First-principles data

compound	space group	lab value	functional	result
Gd2HfOs6	No. 166	-	r2SCAN	highest magnetic moment on any atom 7.08 μ_B; spontaneous magnetization 1.01 T; magnitude of the spin polarisation of the Fermi-level density of states 11 %; energy of the lowest non-ferromagnetic order relative to the ferromagnetic state 5 meV per magnetic atom
LiNiO2	No. 14	-	r2SCAN+U	highest magnetic moment on any atom 0.98 μ_B; spontaneous magnetization 0.00 T; energy of the lowest non-ferromagnetic order relative to the ferromagnetic state -2 meV per magnetic atom
Cu3MnFeS4	No. 216	-	r2SCAN	highest magnetic moment on any atom 3.91 μ_B; spontaneous magnetization 0.00 T; energy of the lowest non-ferromagnetic order relative to the ferromagnetic state -331 meV per magnetic atom
ThMnCo2Ni2	No. 65	-	r2SCAN	highest magnetic moment on any atom 3.36 μ_B; spontaneous magnetization 0.88 T; magnitude of the spin polarisation of the Fermi-level density of states 50 %; energy of the lowest non-ferromagnetic order relative to the ferromagnetic state 13.5 meV per magnetic atom
Sr2Co2O5	Pmc21	SrCoO2.5 (Ima2): ordered moment = 3.12 μB (for Co, give or take 0.13, the larger of two, on the octahedral site, at 10 K, by neutron diffraction, on a powder)	HSE06	highest magnetic moment on any atom 2.92 μ_B; spontaneous magnetization 0.00 T
MnGe3O7	No. 148	-	r2SCAN+U+rVV10	highest magnetic moment on any atom 4.11 μ_B; spontaneous magnetization 0.00 T; energy of the lowest non-ferromagnetic order relative to the ferromagnetic state -1.5 meV per magnetic atom
TaCoOs	No. 194	-	r2SCAN	highest magnetic moment on any atom 0.52 μ_B; spontaneous magnetization 0.00 T; magnitude of the spin polarisation of the Fermi-level density of states 0.0 %; energy of the lowest non-ferromagnetic order relative to the ferromagnetic state -10 meV per magnetic atom
BaSrNiWO6	No. 216	-	r2SCAN+U	highest magnetic moment on any atom 1.72 μ_B; spontaneous magnetization 0.00 T; energy of the lowest non-ferromagnetic order relative to the ferromagnetic state -13 meV per magnetic atom
CuMnS2	No. 33	-	r2SCAN	highest magnetic moment on any atom 3.91 μ_B; spontaneous magnetization 0.61 T; magnitude of the spin polarisation of the Fermi-level density of states 100 %; energy of the lowest non-ferromagnetic order relative to the ferromagnetic state 58 meV per magnetic atom
Cs5MnO4	No. 2	-	r2SCAN	highest magnetic moment on any atom 2.98 μ_B; spontaneous magnetization 0.00 T; energy of the lowest non-ferromagnetic order relative to the ferromagnetic state -44.1 meV per magnetic atom
UFe4Al8	No. 139	ordered moment = 1.08 μB (for Fe, the antiferromagnetic component of a canted Fe moment, at 4.2 K, by neutron diffraction, on a single crystal)	PBE	highest magnetic moment on any atom 1.95 μ_B; spontaneous magnetization 0.20 T; magnitude of the spin polarisation of the Fermi-level density of states 55 %; energy of the lowest non-ferromagnetic order relative to the ferromagnetic state -24 meV per magnetic atom
Rb4F7	No. 197	-	r2SCAN	highest magnetic moment on any atom 0.49 μ_B; spontaneous magnetization 0.16 T; energy of the lowest non-ferromagnetic order relative to the ferromagnetic state 3 meV per magnetic atom